DFT results

Cu3Zn3OS5 (space group P3m1), at 3 GPa | r²SCAN+D3(BJ) | theoretical bandgap 0.00 eV
gallium telluride (GaTe) (space group F-43m) | r2SCAN meta-GGA (remark: doubtful: it includes the strain energy of another functional's geometry) | formation energy per atom -0.05 eV atom⁻¹ [expt.: GaTe (C2/m): formation enthalpy -78 kJ/mol (298 K, calorimetry)]
ordered MgSi0.5Ge0.5N2 (space group Pc), +1.5% isotropic strain within the (010) plane | GGA-PBEsol | unit-cell parameter a 5.164 angstrom | unit-cell parameter b 5.331 angstrom | lattice parameter c 8.404 angstrom | density ρ 3.728 g/cm³ | average nearest-neighbor distance 1.856 angstrom | shortest Mg–X distance (X in the first shell) 2.087 angstrom
gallium scandium nitride (Ga5ScN6) (space group P3m1) | PET-OMAD-S+D3(BJ) (machine-learned potential) | lowest optical-branch frequency at the BZ center (negative for an imaginary mode) 58.00 cm^-1
HfSiC2 (space group Cm) | GGA-PBEsol | hole conductivity effective mass (directional harmonic mean) 1.144 m_e
manganese boride (MnB2) (space group P6/mmm), +1.5% isotropic strain within the (0001) plane | AM05 | density of states within about 0.4 eV of the Fermi energy 0.277 states/eV per atom | maximum local spin moment 2.155 μ_B | E_strain 6.265 meV per atom | mean in-plane normal stress in the tension-positive convention 9.265 GPa [expt.: unstrained MnB2 (P6/mmm): ordered moment 2.6 μB (for Mn, 77 K)]
paraelectric LiNbO3 | GGA-PBEsol | formation energy per atom -2.65 eV atom⁻¹ [expt.: LiNbO3 (R3c): formation enthalpy -1338 kJ/mol]
Ni3Fe5 intermetallic (space group Cmm2), at 12 GPa | GGA-PBEsol (remark: doubtful) | magnetization M 1.60 μB per atom [expt.: Fe0.625Ni0.375 (alloy) at ambient pressure: saturation moment per atom 1.914 μB (2 K, mean moment, mainly fcc)]
CaCdSn2 intermetallic (space group P4/mmm), +1.2% isotropic strain within the (001) plane | PET-OMat-S (machine-learned potential) | V/N 26.6 A^3/atom
indium gallium aluminum nitride (In3GaAl2N6) (space group P3m1) | GGA-PBE (remark: doubtful: it includes the strain energy of another functional's geometry) | formation energy per atom -0.36 eV atom⁻¹
Ni2AlAs (space group Pmn21) | r2SCAN meta-GGA | theoretical bandgap 0.00 eV
BaH2 (space group Pnma) | GGA-PBE | V/N 18.5 A^3/atom [expt.: volume 18.54 Å³/atom (diffraction)]
rubidium vanadium iron fluoride (RbVFeF7) (space group Cmcm) | PBE+U | unit-cell parameter a 6.435 angstrom | unit-cell parameter b 10.89 angstrom | lattice parameter c 8.110 angstrom
ordered GaTe0.5Se0.5, 2D sheet, uniaxial strain of +2% parallel to the shortest primitive vector | GGA-PBE (remark: doubtful) | ionisation energy 5.59 eV
scandium copper indium oxide (ScCu2InO4) (space group P-3m1), +2% uniaxial deformation along [1-100] | GGA-PBE (remark: doubtful) | hole conductivity effective mass (directional harmonic mean) 2.708 m_e
TiTaGe2Si2 (space group C2) | r2SCAN meta-GGA | formation energy per atom -0.36 eV atom⁻¹